compound; symmetry; case; theory; remark; calculated VBM–CBM gap [eV]; observed
cotunnite-type calcium hydride; -; (100) slab, 11.8 Å film; HSE06@PBE; -; 4.28; -
AgCd; Pm-3m, #221; (110) slab, 7.0 Å film; r2SCAN+D3(BJ); -; 0.00; bulk AgCd (Pm-3m): band gap = 0 eV (metallic, no gap)
ordered SnS1.5Se0.5; P21/m, #11; isolated sheet, 1 layer; DFT (LDA); -; 0.99; -
m-gallium telluride; -; -; HSE06@PBE; -; 1.32; band gap = 1.8 eV (layered, 0 K)
GeSb2Se2Te2; R3m, #160; isolated sheet, 1 layer; DFT-HSE06; -; 0.78; -
w-boron nitride; P63mc, #186; (11-20) slab, 3.8 Å film; DFT-PBEsol; -; 2.10; bulk BN (phase not stated): band gap = 6.0 eV (indirect)
zinc-blende mercury telluride; -; (110) slab, 6.9 Å film; HSEsol; -; 1.38; bulk HgTe (F-43m): band gap = 0 eV (a semimetal, at an unstated temperature)
K2PtC2; P-3m1; (11-20) surface, 10.2 Å film; vdW-DF-C09; -; 0.73; -
β-GaAlO3; C2/m; (100) surface, 11.8 Å film; PBE+D3(BJ); -; 3.00; GaAlO3 (alloy, R-3c): band gap = 6.45 eV (film, XPS energy-loss onset)
LaBi; -; (001) film, about 10 Å thick, with Lu for the outermost La; DFT-HSE06; -; 0.00; -
β-tin nitride; P63/m, #176; (0001) slab, 8.6 Å film; DFT-PBEsol; doubtful: the gap is so narrow that the bands may be crossed or inverted; 0.05; bulk Sn3N4 (Fd-3m): band gap = 1.6 eV (powder, soft X-ray absorption and emission spectroscopy)
ordered Zr0.5Ti0.5O2; Pmn21, #31; (100) slab, 5.8 Å film; DFT-PBEsol; -; 4.11; bulk Zr0.5Ti0.5O2 (alloy, Pbcn): band gap = 3.65 eV (diffuse reflectance at room temperature)
Sc2InAlGaN5; Cm, #8; -; r2SCAN+D3(BJ); -; 2.17; -
ordered GaP0.5Sb0.5; P3m1, #156; (11-20) slab, 4.1 Å film; DFT-r2SCAN; -; 1.75; -
CuPt-ordered In0.5Ga0.5As; -; (11-20) slab, 4.2 Å film; RPBE; -; 1.77; In0.5Ga0.5As (alloy): band gap = 0.8 eV (polycrystal, 100 K, direct, n = 5e16 to 2.5e18 cm-3, photoconductivity)
anti-CdI2-type silver oxide; -; (10-11) slab, 12.1 Å film; DFT-PBEsol; -; 0.00; bulk Ag2O (Pn-3m): band gap = 1.4 eV
SnPb3O4; I4mm, #107; isolated sheet, 2 layers; rev-vdW-DF2; -; 1.52; -
CdZn2S3; I-4m2, #119; (100) slab, 7.9 Å film; PBEsol+D3(BJ); -; 1.93; -
GeSc2Te4; I-4m2, #119; (100) slab, 14.6 Å film; DFT-PBEsol; -; 0.43; -
ZnO; F-43m; (110) surface, 8.1 Å film; HSE06@PBE; -; 2.88; bulk ZnO (zinc blende, F-43m): band gap = 3.27 eV
Ta2WMo2; Cm, #8; (010) slab, 6.8 Å film; DFT-PBE; -; 0.00; -
ordered In0.75Al0.25P; Amm2, #38; -; GW (G0W0@PBE); -; 1.76; In0.75Al0.25P (alloy, P63mc): band gap = 2.05 eV (nanostructure, 300 K, cathodoluminescence)
ordered Ga0.5Al0.5N; R3m, #160; (11-20) slab, 9.4 Å film; GLLB-SC; -; 4.13; -
CdHg2Te3; Imm2, #44; -; DFT-PBE; -; 0.00; -
ScGa2Al3N6; P1, #1; -; HSE03; -; 4.12; -
HfSiO4; Cmmm; (010) surface, 13.0 Å film; HSE06@PBE; -; 3.42; bulk HfSiO4 (amorphous): band gap = 6.0 eV
ordered Na0.5Li1.5S3; Cm, #8; -; DFT-PBE; -; 0.96; -
AlGa2As3; Cmc21; -; DFT-PBEsol; -; 0.91; -
Y4O3S3; Pm, #6; -; PBEsol0; -; 3.90; -
AlCu; -; (100) film, about 11 Å thick, with Ti for the outermost Al; DFT (LDA); -; 0.00; -
sodium sulfide (Na2S); Pnma, #62; (001) slab, 4.2 Å film; DFT-PBE; -; 1.69; -
RbBSe3; P21/c, #14; -; MS2; -; 2.07; -